First-principles data

Zn2Pb2SSe2Te (space group Amm2) by DFT-HSE06 → volume 30 Å^3/atom
VTaMoIr (space group F-43m) by DFT-r2SCAN → volume 15 Å^3/atom
hexagonal delafossite ScCuO₂, +1.5% uniaxial strain along [0001] by DFT-PBEsol → volume 13 Å^3/atom [experiment: unstrained ScCuO2 (P63/mmc): volume 12.78 Å³/atom (11 K, diffraction)]
KAgPtF₆ (space group P312), -1% biaxial strain in the (0001) plane by OFR2 → volume 17 Å^3/atom
rhombohedral perovskite potassium niobium oxide, -4.5% biaxial strain in the (11-20) plane by WC → volume 12 Å^3/atom [experiment: unstrained KNbO3 (P4mm): volume 12.98 Å³/atom (diffraction)]
RuCoPbO6 (space group P312) by DFT-PBEsol → volume 12 Å^3/atom
Pb₂GaNbO₆ (space group Fm-3m) by DFT-HSE06 → volume 12 Å^3/atom
dry ice (carbon dioxide) by BEEF-vdW → volume 16 Å^3/atom [experiment: volume 14.82 Å³/atom (150 K, diffraction)]
YBa₂Ag₃O₆ (space group P4/mmm) by MACE-MPA-0 (machine-learned potential) → volume 18 Å^3/atom
ordered Hf₂Fe₂CuRhAl₀.₅In₁.₅ (space group Fmm2) by DFT-HSE06 (remark: not the ground state; doubtful) → volume 16 Å^3/atom
GdPdBi (space group P4/nmm) by DFT-PBEsol → volume 26 Å^3/atom
In₂B₃N₅ (space group I-4m2), at 4 GPa by LAK → volume 9 Å^3/atom
LuPt7 (space group Fm-3m) by DFT-r2SCAN → volume 16 Å^3/atom
Sr6AlInO2 (space group Fm-3m), -0.75% biaxial strain in the (001) plane by DFT-r2SCAN → volume 28 Å^3/atom
Ta4Co7Ag (space group R-3m), -2% uniaxial strain along [1-100] by DFT-PBEsol → volume 13 Å^3/atom
Cu₂ZnGeS₂Te₂ (space group C2), +1.2% biaxial strain in the (001) plane by DFT-r2SCAN → volume 23 Å^3/atom
Ti₃Ni₄ (space group R-3), at 12 GPa by DFT-PBEsol → volume 12 Å^3/atom [experiment: Ti3Ni4 (R-3) at ambient pressure: volume 13.03 Å³/atom (293 K, diffraction)]
Li2MgBr4 (space group Cmmm) by DFT-PBEsol → volume 23 Å^3/atom
cesium lead tribromide (CsPbBr₃) (space group P4/mbm), -3% uniaxial strain along [100] by DFT-HSE06 → volume 41 Å^3/atom [experiment: unstrained CsPbBr3 (Pnma): volume 39.83 Å³/atom (diffraction)]
Zr₃Ge₄ (space group Cmcm) by MACE-MPA-0 (machine-learned potential) → volume 19 Å^3/atom
ordered Ta₀.₂₅Nb₀.₇₅N (space group C2/m) by DFT-PBEsol → volume 10 Å^3/atom
In₃PAs₂ (space group Imm2) by SevenNet-l3i5 (machine-learned potential) → volume 29 Å^3/atom
CH4N2Se (space group Pmc21), at 3 GPa by HSE06+D3 → volume 10 Å^3/atom
ordered Ba₀.₅Sr₀.₅ZnSn (space group P-3m1) by MACE-MPA-0 (machine-learned potential) → volume 30 Å^3/atom
Ta5Nb3 (space group Im-3m) by DFT-PBEsol → volume 18 Å^3/atom
Ti3MoCo2Si3 (space group Amm2), +2% biaxial strain in the (001) plane by DFT-r2SCAN → volume 14 Å^3/atom
MnFe₃Pd₃Ni (space group Pmm2), +2.4% biaxial strain in the (001) plane by DFT-r2SCAN → volume 14 Å^3/atom
K₄CdAs₂ (space group R-3m) by DFT-r2SCAN → volume 38 Å^3/atom [experiment: volume 38.42 Å³/atom (diffraction)]
NiAl₂ (space group C2/m), +1.5% biaxial strain in the (100) plane by EAM (force field) → volume 14 Å^3/atom
ordered Na₀.₅Li₀.₅TaS₂ (space group P-3m1) by r2SCAN+D3(BJ) → volume 16 Å^3/atom
ordered In₀.₇₅Al₀.₁₂₅Ga₀.₁₂₅As (space group Amm2) by MACE-MPA-0 (machine-learned potential) → volume 28 Å^3/atom
Ca₂SnPbAsP (space group P4mm), +2% biaxial strain in the (001) plane by PET-OMat-S (machine-learned potential) → volume 29 Å^3/atom